DFT results

At the r2SCAN+D3(BJ) level, H₃Se₂ [P1, No. 1] (pressurized to 2 GPa) (remark: doubtful) shows a hole mass (harmonic mean over directions) of 0.939 m_e.
At the LDA level, GaBiTe₂ [R3̄m, No. 166] shows a lowest optical phonon at the zone centre (negative if imaginary) of 53.51 cm⁻¹.
According to r2SCAN, LiNbIrIn [F-43m] has an electron effective mass of 0.34 m_e.
According to PET-OMat-S (machine-learned potential), Ge₇C [Pmm2, No. 25] has an elastic Debye temperature of 367.3 K.
At the r2SCAN level, BaCr₂O₅ [Pmmn, No. 59] (+4.5% [001] uniaxial strain) shows a volume of 14.4 Å³/atom.
At the LDA+U level, Sr₂NiPtO₆ [P3̄m1, No. 164] (at the lattice parameters of Ba₂NiPtO₆) (remark: doubtful) shows a hole mass (harmonic mean over directions) of 2.140 m_e.
According to PBEsol, Ba3Gd2Se6 [I4/mmm] has a formation energy of -1.89 eV/atom.
According to PBEsol, Sc₂AgZn [Pmma, No. 51] ((001) in-plane biaxial strain of +0.5%) has a volume of 18.8 Å³/atom.
In experiments on CuScO2 (R-3m), the volume is 12.75 Å³/atom (diffraction). According to SevenNet-l3i5+D3(BJ) (machine-learned potential), delafossite copper scandium oxide [R3̄m, No. 166] has a volume of 12.7 Å³/atom.
Measurements on Se (amorphous, glassy) find a refractive index of 2.88 (at 398.1 nm). According to HSE06+D3, elemental selenium [Cmcm, No. 63] has an onset of strong absorption (10 per μm) of 2.011 eV, a reflectance at 589 nm of 33.38 %, a refractive index at 589 nm of 3.609, an extinction coefficient at 589 nm of 0.653, a refractive index at 193 nm of 1.751 and an extinction coefficient at 193 nm of 0.565.
According to PET-OMat-S (machine-learned potential), Co₃Ag₄Cu [P2/m, No. 10] (remark: without LO-TO splitting) has a highest zone-center phonon of 225 cm-1.
At the PBEsol level, Pt₂ZnGe₂ [P3̄m1, No. 164] (pressurized to 8 GPa) shows a volume of 15.8 Å³/atom.
Measurements on unstrained Nb (bc cubic, Im-3m) find a density of 8.57 g/cm³ (293 K). According to r2SCAN, bcc niobium metal ((110) in-plane biaxial strain of -1.6%) has a density of 8.640 g/cm³, a mean distance to the nearest neighbour of 2.813 Å, a shortest distance from Nb to its first shell of neighbours of 2.813 Å, a longest distance from Nb to its first shell of neighbours of 2.892 Å and a strain normal to the (110) plane of 2.492 %.
At the HISS+SOC level, SrPtS₂O [Cmcm, No. 63] shows a computed smallest direct gap of 2.045 eV.
At the LDA level, C4Cl6 [C2/m] (remark: doubtful) shows an electron effective mass of 1.92 m_e.
According to r2SCAN, ordered Ga₀.₅Al₀.₅As [P3m1, No. 156] has a volume of 22.8 Å³/atom.
At the LDA level, B2 caesium bromide shows a hole mass (harmonic mean over directions) of 0.885 m_e.
Experimentally, unstrained MnSe (NaCl type, Fm-3m) has a band gap of 2.5 eV. At the LDA+U level, manganese(II) selenide [P3̄m1, No. 164] (+2% biaxial strain parallel to (0001), zero out-of-plane strain) shows a computed band gap of 1.75 eV.
At the r2SCAN level, In5P2Bi2Sb [C2] (+1.5% biaxial strain in the (001) plane) shows a longest distance from Sb to its first shell of neighbours of 2.859 Å and a strain normal to the (001) plane of -1.431 %.
When unstrained BaTi2O5 (C2) is measured, the band gap is 3.4 eV (single crystal, optical absorption edge). According to r2SCAN, BT2 [C2/m, No. 12] (+3.38% [100]/[010] shear strain) (remark: doubtful: the cells may differ in a second way, such as a distortion that only some of them made, so their differences needn't come from the stated change) has a computed band gap of 2.46 eV.
At the r2SCAN level, ZrMoGaC [P3m1, No. 156] shows a volume of 14.9 Å³/atom.
At the PET-OMAD-S (machine-learned potential) level, Ta₂Zr₂S₆TeSe [Cm, No. 8] shows a formation energy of -1.20 eV/atom.
In experiments on CdO (Fm-3m) at ambient pressure, the volume is 12.95 Å³/atom (diffraction). At the HSE06 level, CdO [P63mc] (at 8 GPa) shows a volume of 15.5 Å³/atom.
According to HISS, C₆H₁₂N₂O₈ [P1̄, No. 2] (pressurized to 2 GPa) (remark: doubtful) has an electron effective mass of 3.57 m_e.
At the AK13 level, NaCu₂InTiSe₄ [P4̄2m, No. 111] (at the lattice parameters of Cu₂AgInTiSe₄) (remark: doubtful) shows an electron effective mass of 3.04 m_e.
At the r2SCAN level, HfMnIrSn [F4̄3m, No. 216] shows a formation energy of -0.40 eV/atom.
At the MACE-MPA-0+D3(BJ) (machine-learned potential) level, SnClF₃ [Cmcm, No. 63] (pressurized to 3 GPa) shows a volume of 17.6 Å³/atom.
According to r2SCAN+D3(BJ)-ATM, ScTa₂In₄ [I4/mmm, No. 139] has a density of states within about 0.2 eV of the Fermi level of 0.429 states/eV per atom.
At the PBEsol level, ZrIrNiSn [R3m] (+2.4% uniaxial strain along [11-20]) shows a lattice constant a of 4.491 Å, a lattice constant c of 11.02 Å, a density of 11.70 g/cm³, a mean distance to the nearest neighbour of 2.726 Å, a longest distance from Zr to its first shell of neighbours of 3.247 Å and a mean transverse strain of -1.025 %.
According to HSE06, V₂Rh₂GaAl [P6̄m2, No. 187] has a volume of 13.5 Å³/atom.
In experiments on CeNiAl (P-62m), a = 6.98, c = 4.02 Å (ZrNiAl type). According to r2SCAN, CeNiAl [P6̄2m, No. 189] has a density of 6.852 g/cm³, a mean distance to the nearest neighbour of 2.696 Å, a lattice constant a of 6.865 Å, a lattice constant c of 4.023 Å and a mean distance from the Al site to its 12 nearest neighbours of 2.930 Å.
At the MACE-MPA-0 (machine-learned potential) level, LaYP₂ [R3̄m, No. 166] shows a volume of 25.1 Å³/atom.